DFT results

Formula & Space group & System & Method & Remark & Result & experiment \\
\hline
LaBr2 & R3m & +2.4% biaxial strain in the (0001) plane & r2SCAN+D3(BJ) & - & min. optical phonon freq. at Γ (imag. as negative) 63.87 cm⁻¹ & - \\
tetragonal AgBiOTe & P4/nmm & +2.25% shear deformation between [001] and [110] & SevenNet-l3i5 (machine-learned potential) & - & E$_{strained}$ − E$_{unstrained}$ 0.507 meV atom⁻¹; shear stress τ 0.329 GPa & - \\
α-tantalum hemicarbide & - & biaxially strained by -0.8% in the (11-20) plane & DFT-HSE06 & - & min. optical phonon freq. at Γ (imag. as negative) 132.5 cm⁻¹ & - \\
monoclinic CdAlSiN$_3$ & P2$_1$ & biaxially strained by -3% in the (100) plane & DFT-r2SCAN & - & min. optical phonon freq. at Γ (imag. as negative) 118.8 cm⁻¹ & - \\
MnInGaTe4 & I-4 & - & DFT-PBEsol & not the ground state & calculated density 5.650 g/cc; avg. NN distance r$_{NN}$ 2.670 angstrom; a-axis length 6.038 angstrom; lattice parameter c 12.09 angstrom; mean distance d$_{avg}$ of the 4 nearest atoms from the Mn site 2.692 angstrom & - \\
tetragonal ordered Cs$_{0.5}$Rb$_{0.5}$K$_2$TeH & I4/mmm & -3% [110] uniaxial strain & PET-MAD-S 1.6 (machine-learned potential) & - & E$_{strained}$ − E$_{unstrained}$ 2.590 meV atom⁻¹; tension-positive uniaxial stress -0.847 GPa & - \\
stannite Ag$_2$ZnGeSe$_4$ & - & - & DFT-HSE06 & - & average volume per atom 25.2 Å³ per atom & - \\
B1 aluminum nitride & - & - & AFQMC & - & bulk modulus B 276 GPa & bulk modulus = 295 GPa (powder, diamond anvil cell equation of state) \\
NbRu2Cu & P4/mmm & - & DFT-r2SCAN & - & min. optical phonon freq. at Γ (imag. as negative) 150.5 cm⁻¹ & - \\
rhombohedral YMg$_2$SbO$_6$ & R3 & at the lattice parameters of YCd$_2$SbO$_6$ & DFT-HSE06 & - & calculated minimum direct band gap 4.545 eV & - \\
MoSi2-type OsAl$_2$ & - & - & DFT-r2SCAN & - & min. optical phonon freq. at Γ (imag. as negative) 257.7 cm⁻¹; mean phonon thermal conductivity κ$_{ph}$ at a temperature of 300 K 23.75 W m⁻¹ K⁻¹; κ$_{lat}$ ⊥ c at 300 K 23.90 W m⁻¹ K⁻¹; c-axis phonon thermal conductivity κ$_{ph}$ at T = 300 K 23.45 W m⁻¹ K⁻¹; κ$_l$,avg (300 K, no isotope scattering) 24.16 W m⁻¹ K⁻¹ & - \\
Zr6Ga2P & P-62m & - & DFT (LDA) & doubtful: it includes the strain energy of another functional's geometry & E$_f$ -0.76 eV per atom & - \\
monoclinic CuPb$_2$As$_3$ & Cc & - & DFT (LDA) & - & near-Fermi-level density of states (DOS, window half-width ≈ 0.4 eV) 0.260 states/eV per atom & - \\
In3GaAs2Sb2 & Pmm2 & - & PET-OMAD-S (machine-learned potential) & - & average volume per atom 29.8 Å³ per atom & - \\
trigonal LiLuS$_2$ & P-3m1 & - & SevenNet-0 (machine-learned potential) & - & min. optical phonon freq. at Γ (imag. as negative) -49.64 cm⁻¹ & - \\
tetragonal LaRh$_2$GeP & I4mm & - & DFT-PBEsol & - & calculated density 8.687 g/cc; avg. NN distance r$_{NN}$ 2.552 angstrom; a-axis length 4.073 angstrom; lattice parameter c 10.33 angstrom; mean distance d$_{avg}$ of the 20 nearest atoms from the La site 3.371 angstrom & - \\
tetragonal TaSiBi & P4/nmm & - & MS2 & doubtful & near-Fermi-level density of states (DOS, window half-width ≈ 0.2 eV) 0.273 states/eV per atom & - \\
cubic Tl$_2$VF$_6$ & Fm-3m & +0.8% [111] uniaxial strain & DFT-r2SCAN & - & magnetization M 0.11 μB/atom & - \\
HgRh2O4 & Fd-3m & - & DFT-r2SCAN & - & min. optical phonon freq. at Γ (imag. as negative) 76.16 cm⁻¹; mean phonon thermal conductivity κ$_{ph}$ at a temperature of 300 K 8.750 W m⁻¹ K⁻¹; κ$_l$,avg (300 K, no isotope scattering) 8.763 W m⁻¹ K⁻¹ & - \\
HfRuSb & F-43m & - & DFT-HSE06 & - & average volume per atom 20.5 Å³ per atom & - \\
tetragonal Heusler FeRh$_2$Sn & - & - & rev-vdW-DF2 & not the ground state & magnetization M 0.00 μB/atom & saturation moment per atom = 0.925 μB (tetragonally distorted Heusler, 4.2 K) \\
ZnCN2 & R-3m & -2.4% biaxial strain in the (11-20) plane & DFT-HSE06 & - & calculated minimum direct band gap 4.719 eV & - \\
rhombohedral PbSn & R-3m & -1% [1-100] uniaxial strain & DFT-r2SCAN & - & near-Fermi-level density of states (DOS, window half-width ≈ 0.2 eV) 0.160 states/eV per atom; E$_{strained}$ − E$_{unstrained}$ 0.479 meV atom⁻¹; tension-positive uniaxial stress -0.409 GPa & - \\
W2Co & I4/mcm & - & DFT-HSE06 & - & average volume per atom 13.8 Å³ per atom & - \\